Computed values

* ferroelectric LiTaO3 (space group R3c), on the r2SCAN structure: PBEsol-1/2 calculated band gap E_g 5.76 eV [expt.: band gap 4.7 eV]
* Bi2CaMg2 (space group P-3m1, no. 164): r²SCAN V/N 30.2 Å^3/atom [expt.: volume 29.76 Å³/atom (diffraction)]
* dilithium metasilicate (space group Cmc2_1, no. 36), geometry: r2SCAN: r²SCANh calculated minimum direct band gap 7.28 eV
* scheelite-type lead molybdenum oxide: PBE+D3 (remark: D3 may have made this false; the highest of several in any direction) long-wavelength LO phonon frequency ω_LO 870 cm-1
* calcite-type iron(III) borate (space group R-3c, no. 167): HSE06+D3 (remark: D3 may have made this false) ΔE_f -2.15 eV atom⁻¹
* CsBi3Se5 (space group Pnma): r²SCANh length of lattice vector a 22.937 Å, b 4.174 Å, c lattice constant 12.478 Å [expt.: a = 22.74, b = 4.171, c = 12.472 Å (293 K, diffraction, on the paper's own axes)]
* Ti2AlN (space group P63/mmc): revTPSS V/N 13.0 Å^3/atom
* iron thiophosphate (space group C2/m, no. 12): r²SCAN V/N 20.3 Å^3/atom [expt.: volume 19.73 Å³/atom (diffraction)]
* α-ThC2 (space group C2/c): PET-OMATPES (a learned potential that was trained on r²SCAN), at its own relaxed structure and not DFT's ΔE_f -0.39 eV atom⁻¹ [expt.: formation enthalpy -117.2 kJ/mol (monoclinic, 298 K)]
* Ta4AlC3 (space group P63/mmc): revTPSS V/N 12.6 Å^3/atom [expt.: volume 12.64 Å³/atom (293 K, diffraction)]
* beryllium (space group P6_3/mmc, no. 194): r²SCAN-L length of lattice vector a 2.256 Å, c lattice constant 3.554 Å [expt.: a = 2.286, c = 3.584 Å (hex)]
* gamma-Ni31Si12: B3LYP spin magnetic moment of Ni 0.00 μB
* Cs2CrO4 (space group Pnma): revTPSS V/N 21.8 Å^3/atom [expt.: volume 20.71 Å³/atom (diffraction)]
* chalcopyrite cadmium germanium diphosphide (space group I-42d, no. 122): PBE ε_∞ 13.0 [expt.: electronic permittivity 9.85 (chalcopyrite)]
* dolomite calcium magnesium dicarbonate (space group R-3, no. 148): PBE0 V/N 10.7 Å^3/atom [expt.: volume 10.71 Å³/atom (diffraction)]
* RbSb (space group P2_12_12_1, no. 19), cell and ions relaxed in r2SCAN+rVV10: r²SCAN0 calculated band gap E_g 1.90 eV [expt.: band gap 0.88 eV]
* In4P6S18 (space group P2_1/c, no. 14): PBEsol ΔE_f -0.39 eV atom⁻¹
* C15 TaV2 (space group Fd-3m): PET-OMAD, Reuss's bound at 300 K, on a structure that the potential relaxed and DFT didn't bulk modulus K 174 GPa [expt.: bulk modulus 194 GPa (C15, 298 K)]
* AlB2-type titanium diboride: BLYP length of lattice vector a 3.043 Å, c lattice constant 3.290 Å [expt.: a = 3.032, c = 3.222 Å (hexagonal)]
* fluorite-type strontium dichloride (space group Fm-3m, no. 225): PBE0 (remark: of the electrons alone, at long wavelengths) optical index n 1.64, birefringence 0.000 [expt.: refractive index 1.65 (at 589 nm)]
* pyrite-type rhodium diselenide: MS2 length of lattice vector a 6.004 Å [expt.: a = 6.002 Å (pyrite, 66.7 at.% Se, X-ray powder diffraction)]
* titanium monoboride (space group Pnma, no. 62): r²SCAN-L V/N 10.6 Å^3/atom [expt.: volume 10.67 Å³/atom (diffraction)]
* TlCr5Se8 (space group C2/m): OFR2 V/N 20.3 Å^3/atom [expt.: volume 20.76 Å³/atom (diffraction)]
* orpiment (arsenious sulfide): r²SCAN length of lattice vector a 4.481 Å, b 10.083 Å, c lattice constant 12.201 Å, ∠(a, c) 111.10 degrees [expt.: a = 4.22, b = 9.57, c = 11.46 Å (monoclinic layered orpiment, powder XRD, on the paper's own axes)]